Computed values

* Hf4Ni7Ge6 (space group Im-3m): GGA-PBEsol volume 14.1 Å³ per atom
* MoW3Te8 (space group Imm2), -2.25% uniaxial strain along [001]: rev-vdW-DF2 volume 25.1 Å³ per atom
* MnCoPtNi (space group Pmmm), +3% biaxial strain in the (001) plane: GGA-PBEsol volume 12.3 Å³ per atom
* Mn2Fe3Co3 (space group Pmm2), +3.6% uniaxial strain along [100]: MACE-MPA-0 (machine-learned potential) volume 11.1 Å³ per atom
* Ti2IrPtSi4 (space group Pm): GGA-PBEsol volume 14.2 Å³ per atom
* Hf2ZrC3 (space group I4/mmm): PET-MAD-S 1.6 (machine-learned potential) volume 12.7 Å³ per atom
* NbMoS3Se (space group P3m1): PBE+D3(BJ) volume 18.5 Å³ per atom
* TiWO5 (space group I4mm): GGA-PBEsol volume 17.3 Å³ per atom
* Mo2N (space group I41/amd), +1.2% biaxial strain in the (001) plane: PET-OMAD-S (machine-learned potential) volume 11.9 Å³ per atom; vs expt.: unstrained Mo2N (I41/amd): volume 11.76 Å³/atom (diffraction)
* Rb3BiSbCl9 (space group P3m1): GGA-PBE volume 34.9 Å³ per atom
* orthorhombic-I zirconium(IV) oxide: SevenNet-l3i5 (machine-learned potential) volume 12.2 Å³ per atom; vs expt.: ZrO2 (P21/c): volume 11.73 Å³/atom (298 K, diffraction)
* ZrIr4Zn (space group F-43m), at 1.5 GPa: LDA volume 15.8 Å³ per atom
* Al3PAsSb (space group Cm): GGA-PBE volume 24.7 Å³ per atom
* ScAlAs2 (space group R3m): GGA-PBE volume 26.1 Å³ per atom
* Al8P3As5 (space group Pm), -3.6% uniaxial strain along [001]: LDA volume 21.0 Å³ per atom
* GeSiO4 (space group Cmmm), +0.5% biaxial strain in the (100) plane: PET-OMAD-S (machine-learned potential) volume 8.7 Å³ per atom
* HfPtS4 (space group P2/m): vdW-DF-C09 volume 19.6 Å³ per atom
* NbTi3O8 (space group C2/m), +1.2% biaxial strain in the (001) plane: GFN1-xTB (tight binding) volume 9.5 Å³ per atom
* Sr2MnCoO6 (space group Fm-3m), -0.8% uniaxial strain along [110]: GGA-PBE volume 11.3 Å³ per atom
* carborundum (space group P3m1), +2% uniaxial strain along [0001]: GFN1-xTB (tight binding) volume 11.4 Å³ per atom; vs expt.: unstrained SiC (R3m): volume 10.36 Å³/atom (diffraction)
* SnGeHf2O8 (space group Cmm2), at 6 GPa: GGA-PBE volume 11.7 Å³ per atom
* NaPb3 (space group P4/mmm): r²SCAN volume 29.2 Å³ per atom; vs expt.: NaPb3 (Pm-3m): volume 28.93 Å³/atom (diffraction)
* MgZn4CdO6 (space group C2): GGA-PBEsol volume 12.5 Å³ per atom
* InAgO (space group Cmme): MACE-MPA-0 (machine-learned potential) volume 20.3 Å³ per atom